(310)-oriented tetragonal dimanganese boride surface
functional: r2SCAN meta-GGA
surface formation energy: 2.57 J m⁻²

HfTiSb (hafnium titanium antimonide) (I4/mmm)
functional: r2SCAN meta-GGA
incompressibility: 128 GPa

sodium sulfite (Na2SO3) (P-3)
functional: r2SCAN meta-GGA
volume: 13.0 Å³ per atom
measured: volume = 13.10 Å³/atom (diffraction)

NbW intermetallic (Cmmm)
functional: r2SCAN meta-GGA
spectral width of the hyperbolic region: 0.00 eV
chroma C*: 2
CIELAB lightness: 80.7
redness (a*): 1
CIELAB yellow-blue coordinate b*: 2
lowest plasma energy ħω_p over all polarisations: 8.02 eV

magnesium telluride (MgTe) (F-43m), temperature: 300
functional: Boltzmann equation in r²SCAN
mean κ_lat at T = 300 K obtained by solving the phonon Boltzmann equation with r2SCAN force constants: 18.08 W m-1 K-1
lattice thermal conductivity along the least conductive direction at 300 K (r2SCAN): 18.08 W m-1 K-1
κph anisotropy ratio (max/min, 300 K, r2SCAN-BTE): 1.00
average phonon linewidth-to-frequency ratio at 300 K from the Boltzmann transport equation with r2SCAN: 0.78 %
wave-like tunneling fraction of the lattice thermal conductivity at 300 K from the Boltzmann transport equation with r2SCAN: 0.64 %

Li2NiGa intermetallic (F-43m)
functional: r2SCAN meta-GGA
ρph(300 K) along the most conductive axis: 8.24 μΩ-cm

stannite CuZn2GaSe4 (I-42m)
functional: HSE06 hybrid DFT
calculated Eg^dir: 1.80 eV
calculated band gap in the presence of spin-orbit coupling: 1.72 eV

YInN2 (yttrium indium nitride) (Pmma)
functional: r2SCAN meta-GGA
ΔEf: -0.92 eV per atom

AgCdAlTe3 (Cc), (33-1) surface
functional: r2SCAN meta-GGA
surface formation energy: 0.32 J m⁻²

CuNbO3 (copper niobium oxide) (C2/m)
functional: r2SCAN meta-GGA
shear modulus G: 25 GPa
E-modulus: 65 GPa

Sc3Zr5N8 (scandium zirconium nitride) (R-3m)
functional: Meep, on r²SCAN
contrast for dense lines and spaces on the mask: 99.8 %
mask-induced best-focus difference between two pitches: 11.0 nm

Ti3O2 (titanium oxide) (R-3c)
functional: r2SCAN meta-GGA
net magnetization: 0.00 μB per atom